Simulation summary

| crystal | symmetry | functional | remark | result | measured |
|---|---|---|---|---|---|
| Tl₅Nb₂S₄Br₉ | Immm, No. 71 | HSE | - | calculated minimum direct band gap 2.61 eV | - |
| silica sodalite (SiO2) | Im-3m | PET-MAD, harmonic (on a structure that the potential relaxed and DFT didn't) | - | lowest Γ-point optical phonon frequency from a machine-learned potential (negative if imaginary) -63 cm⁻¹; maximum phonon frequency at Γ from a machine-learned interatomic potential (no NAC) 1185 cm⁻¹; phonon ω_min over cell-doubling q (ML potential, < 0 if imaginary) -47 cm⁻¹; MLIP minimum phonon frequency ω_min (negative if imaginary, otherwise 0) -63 cm⁻¹; upper limit of the phonon spectrum predicted by an ML potential 1219 cm⁻¹ | SiO2 (P42/mnm): highest zone-centre phonon 966.2 cm⁻¹ (Raman) |
| Rb₃Te₂S | P6̄2m, No. 189 | r²SCAN+rVV10 | - | crystal density 3.57 g/cc; E_compound − E_competing phases 37 meV per atom; cohesion energy 2.79 eV/atom | - |
| chromium selenide CrSe | P4/nmm, No. 129 | GGA-PBEsol | the magnetic order is undecided | net magnetization 0.18 Bohr magnetons per atom | - |
| EuCO₃ | R3m, No. 160 | r²SCAN+rVV10 | - | crystal density 5.72 g/cc; E_compound − E_competing phases 26 meV per atom; cohesion energy 6.15 eV/atom | - |
| scandium nickel silicide ScNi₂Si₂ | I4/mmm, No. 139 | r²SCAN | - | net magnetization 0.00 Bohr magnetons per atom | - |
| lithium gold fluoride LiAuF₄ | P4₂/m, No. 84 | HSE | - | calculated minimum direct band gap 4.84 eV | - |
| LuBiO3 | R-3 | r²SCAN | - | crystal density 8.46 g/cc; E_compound − E_competing phases 83 meV per atom; cohesion energy 5.52 eV/atom | - |
| FeTi2O4 | C2/c | r²SCAN+U | - | crystal density 4.50 g/cc; E_compound − E_competing phases 150 meV per atom | - |
| potassium selenide KSe | P6̄2m, No. 189 | r²SCAN+rVV10 | - | crystal density 2.90 g/cc; E_compound − E_competing phases -19 meV per atom; cohesion energy 2.92 eV/atom | - |
| MgAgGe | P4/nmm | GGA-PBE | - | volume per atom 19.5 Å^3/atom | - |
| zinc-blende ZnTe | - | GGA-PBEsol | - | crystal density 5.74 g/cc | density 5.641 g/cm³ (sphalerite type, 298 K, X-ray diffraction) |